First-principles data

Formula, Symmetry, Case, Functional, Remark, Enthalpy of formation [eV/atom], measured
Ni₃N₂, "R3̄c, #167", -, DFT (r2SCAN), -, 0.42, -
Al₅Cu₃NiIr, "P4mm, #99", -, DFT-LDA, doubtful: it includes the strain energy of another functional's geometry, -0.46, -
AuLuBaS₂Te, "Cmcm, #63", -, PET-MAD-S 1.6+D3(BJ) (machine-learned potential), -, -1.68, -
Ti4ZrS10, P-3m1, -, DFT-LDA, doubtful: it includes the strain energy of another functional's geometry, -1.48, -
Cu3VSe4, P-43m, started as Cmm2, DFT (r2SCAN), -, -0.58, -
Mg₂PbS₃, "P3m1, #156", -, MACE-MPA-0 (machine-learned potential), -, -1.03, -
BiI, F-43m, -, DFT-LDA, -, 0.26, BiI (C2/m): formation enthalpy = -13.33 kcal/mol (298 K)
AlIn₂Se₄, "I4̄, #82", -, DFT (PBEsol), -, -0.52, -
Ge2Bi2Te5, P1, P1 order with 56% unlike pairs, LAK, doubtful: it includes the strain energy of another functional's geometry, -0.01, "Ge2Bi2Te5 (P-3m1): formation enthalpy = -210 kJ/mol (powder, 298 K, EMF of concentration cells)"
ordered ScTe₀.₅Se₀.₅, "Cm, #8", -, DFT (PBEsol), -, -1.37, -
Sc₂SbSe, "R3̄m, #166", -, RPA@r2SCAN, doubtful: it includes the strain energy of another functional's geometry, -1.39, -
AlCu₄Co₂, "R3m, #160", -, hybrid DFT (HSE06), doubtful: it includes the strain energy of another functional's geometry, -0.01, -
TiPtSe4, P2/m, -, vdW-DF-C09, doubtful: it includes the strain energy of another functional's geometry, -0.69, -
BiSeBr, P63mc, -, rev-vdW-DF2, -, -0.67, -
Sn3Si4Ge7, R3m, R3m order with 14% unlike pairs, LAK, -, 0.11, -
Fe6CoGe, P4/mmm, -, DFT-LDA, doubtful: it includes the strain energy of another functional's geometry, -0.04, -